Simulation summary

GeSc2Te4 (I-4m2) | DFT (LDA) | volume 27.3 Å^3/atom
In4AlP3Sb2 (I-4m2) | DFT-HSE06 | volume 28.1 Å^3/atom
Sn4AuNi (P4/mmm) | DFT-PBEsol | volume 22.3 Å^3/atom
Hf8Ni4AsP3 (Cm) | DFT-HSE06 | volume 16.4 Å^3/atom
BiSbGa2O6 (Cm) | MACE-MPA-0 (machine-learned potential) | volume 13.8 Å^3/atom
1T-titanium disulphide | r2SCAN+D3(BJ) | volume 19.0 Å^3/atom [measured: volume 19.14 Å³/atom (diffraction)]
AgCu3Si2S2Se4 (P1) | DFT-PBEsol | volume 19.8 Å^3/atom
CuAg8 (P-31m) | DFT-r2SCAN | volume 16.7 Å^3/atom
Pt2Ir (P-3m1) | PET-OMAD-S (machine-learned potential) | volume 14.7 Å^3/atom
MgRb2CsBr5 (Immm) | DFT-HSE06 | volume 38.0 Å^3/atom
ilmenite-type magnesium metastannate | SevenNet-0 (machine-learned potential) | volume 11.7 Å^3/atom
SrCa3Zn2 (P4mm) | PET-MAD-S 1.6 (machine-learned potential) | volume 32.0 Å^3/atom
SnIn2Au6 (C2/m) | DFT-PBEsol | volume 19.1 Å^3/atom
MnInF3 (C2/m) | DFT-r2SCAN (remark: not the ground state) | volume 17.2 Å^3/atom
Al3Cu2Sr (P6/mmm) | DFT-PBEsol | volume 17.7 Å^3/atom
Cu2Co (P-6m2) | EAM (force field) | volume 11.7 Å^3/atom
Al2In3BAs6 (Cm) | DFT-HSE06 | volume 23.8 Å^3/atom
In2TeSe (P-3m1) | rev-vdW-DF2 | volume 33.1 Å^3/atom
Ga5FeRu4 (P4/mmm) | DFT-r2SCAN (remark: doubtful) | volume 13.4 Å^3/atom
MgS2 (Pa-3) | DFT-r2SCAN | volume 18.9 Å^3/atom
WSrO3 (Imma) | DFT-r2SCAN (remark: doubtful) | volume 12.7 Å^3/atom
Mg2HgZnSeS3 (Cm) | DFT-PBEsol | volume 23.1 Å^3/atom
Rb3LaCl6 (C2/m) | DFT-PBEsol | volume 36.3 Å^3/atom
In2Sb2Se3Te3 (C2/m) | rVV10 | volume 30.3 Å^3/atom
Pb3SnCo8Mn4 (Pm-3m) | r2SCAN+rVV10 | volume 13.6 Å^3/atom
BiSc2SbS4 (C2) | vdW-DF-C09 | volume 23.8 Å^3/atom
AlGeO3 (P-31m) | DFT-HSE06 | volume 11.6 Å^3/atom
Hg4MgSTe4 (I-4m2) | DFT-r2SCAN | volume 33.1 Å^3/atom
Ru2SnHfBa4O12 (R-3m) | DFT-PBEsol | volume 14.2 Å^3/atom
NaKO (Cmmm) | DFT-PBEsol | volume 20.5 Å^3/atom
RbK2Br3 (P1) | DFT-r2SCAN | volume 38.1 Å^3/atom
Ti3Rh4Ni (P4/mmm) | DFT-r2SCAN | volume 14.1 Å^3/atom